We ran LDA on CdPbF6 (R-3) (+1.5% biaxial strain in the (0001) plane) and found that its volume is 14.1 Å^3/atom.

When Lu3RhNi2 (P4/mmm) is calculated with HSE12s, the calculated E_g is 0.00 eV.

When Sc3Ru2Pt (Cmmm) is calculated with PET-OMat-S (machine-learned potential), the ΔH_f is -0.81 eV atom⁻¹.

When Ta3W2Mo (P4/mmm) is calculated with HSE03, the average DOS within approximately ±0.2 eV of the Fermi level is 0.683 states/eV per atom.

When La2CuO2 (I4/mmm) is calculated with GGA-PBEsol (remark: without LO-TO splitting), the highest-frequency Γ mode without LO–TO splitting is 429 cm⁻¹.

We ran r²SCAN on ZrSn2O6 (P-31m) (remark: doubtful) and found that its harmonic mean of the directional hole effective masses is 1.367 m₀.

Experimentally, LaH2 (Fm-3m) has a plasma energy of 3.88 eV (film, ellipsometry). When cubic LaH2 ((110) plane strained biaxially by +3%) is calculated with GGA-PBEsol, the average DOS within approximately ±0.2 eV of the Fermi level is 0.334 states/eV per atom, the average electron speed at the Fermi level is 4.890 10⁵ m/s, the Drude ħω_p (rms average over x, y and z) is 3.814 eV, the orientationally averaged ρλ figure of merit is 17.29 10⁻¹⁶ Ω m², the strain energy per atom is 10.83 meV per atom and the average of the two in-plane principal stresses (tension taken as positive) is 3.801 GPa.

We ran r2SCAN+D3(BJ) on CuH2N (P-421m) and found that its ΔH_f is 0.18 eV atom⁻¹.

When AgBiO2 (C2/m) is calculated with GGA-PBEsol, the minimum optical phonon frequency ω_min at the Γ point (imaginary modes negative) is 43.54 cm⁻¹.

When In8NP7 (P-4m2) is calculated with r²SCAN, the harmonic mean of the directional hole effective masses is 0.110 m₀.

We ran HSE06 on Ag2ZnSiO4 (Pc) ((001) plane strained biaxially by +1.5%) and found that its minimum optical phonon frequency ω_min at the Γ point (imaginary modes negative) is 44.95 cm⁻¹.

When ZrGe2C3 (Imm2) is calculated with B3LYP, the calculated E_g is 2.13 eV.

As measured, LaLuO3 (perovskite, Pnma) has an optical gap of 5.6 eV. We ran HSE06 on LaLuO3 (P-6m2) and found that its calculated E_g is 3.21 eV.

When CuZnSb (Cmcm) is calculated with HISS+SOC, the calculated E_g is 0.00 eV.

When VAu (P4/nmm) (using the TiAu cell parameters) is calculated with r2SCAN+rVV10, the average DOS within approximately ±0.2 eV of the Fermi level is 0.694 states/eV per atom, the average electron speed at the Fermi level is 3.645 10⁵ m/s, the spin polarization near E_F is 22.29 % and the maximum local spin moment is 0.956 Bohr magnetons.

We ran HSE06 on K3Na6As2P (Immm) ((010) plane strained biaxially by +1.5%) and found that its calculated E_g is 1.22 eV.

We ran HSE06 on Zr2S (P63/mmc) and found that its average DOS within approximately ±0.2 eV of the Fermi level is 0.305 states/eV per atom.

When HgZn3STe3 (R3m) is calculated with r²SCAN, the minimum optical phonon frequency ω_min at the Γ point (imaginary modes negative) is 21.33 cm⁻¹.

When BSiPN4 (R3) ((10-10) plane strained biaxially by +1.5%) is calculated with optPBE-vdW, the volume is 12.2 Å^3/atom.

When RbMg4P2As (P4/mmm) (uniaxially strained by +2.4% along [100]) is calculated with LDA, the minimum optical phonon frequency ω_min at the Γ point (imaginary modes negative) is 31.74 cm⁻¹.

Experimentally, unstrained CdTiO3 (phase not stated) has a static permittivity of 200 (293 K). We ran GGA-PBEsol on CdTiO3 (Cmc21) (on the lattice of ZnTiO3) (remark: doubtful: two programs disagree under PBEsol) and found that its total (electronic + ionic) dielectric constant is 76.1.

We ran MACE-MPA-0 (machine-learned potential) on Na2MgSnBr6 (R3) and found that its ΔH_f is -1.44 eV atom⁻¹.

When 1T-PtS2 (shear strain of +0.75% between the [1-100] and [0001] directions) is calculated with PBEsol0, the calculated minimum vertical band gap is 2.359 eV.

We ran PET-OMat-S (machine-learned potential) on Fe8Co2GaSn (I4/mmm) and found that its bulk elastic modulus is 112 GPa.